## hexagonal Gd$_2$O$_3$, [11$\bar{2}$0] axis strained uniaxially by -3%
MACE-MPA-0+D3(BJ) (machine-learned potential) results
volume: 14.1 Å³ per atom
experiment: unstrained Gd2O3 (Ia-3): volume = 15.70 Å³/atom (diffraction)

## MoO$_6$Sr$_2$Zn [Fm$\bar{3}$m], +0.75% (110) biaxial strain
GGA-PBEsol results
volume: 12.5 Å³ per atom
experiment: unstrained MoO6Sr2Zn (I4/m): volume = 12.46 Å³/atom (diffraction)

## Ba3HfTi2O9 [Cmmm], -2% uniaxial strain along [100]
MACE-MPA-0 (machine-learned potential) results
volume: 13.6 Å³ per atom

## Ga2PAs [Cm], +3.6% biaxial strain in the (010) plane
MACE-MPA-0 (machine-learned potential) results
volume: 23.4 Å³ per atom

## Y3Ru [Pnma], -1% biaxial strain in the (001) plane
PET-MAD-S 1.6 (machine-learned potential) results
volume: 26.6 Å³ per atom

## CoCu3Al5 [P2/m], at 2 GPa
GGA-PBEsol results
volume: 14.9 Å³ per atom

## 3R-CaSi$_2$ [R$\bar{3}$m], -1.2% (0001) biaxial strain
PET-OMat-S (machine-learned potential) results
volume: 22.2 Å³ per atom
experiment: unstrained CaSi2 (P-3m1): volume = 22.25 Å³/atom (diffraction)

## O$_6$SnSrTi$_2$ [P4/mmm]
SCAN results
volume: 11.9 Å³ per atom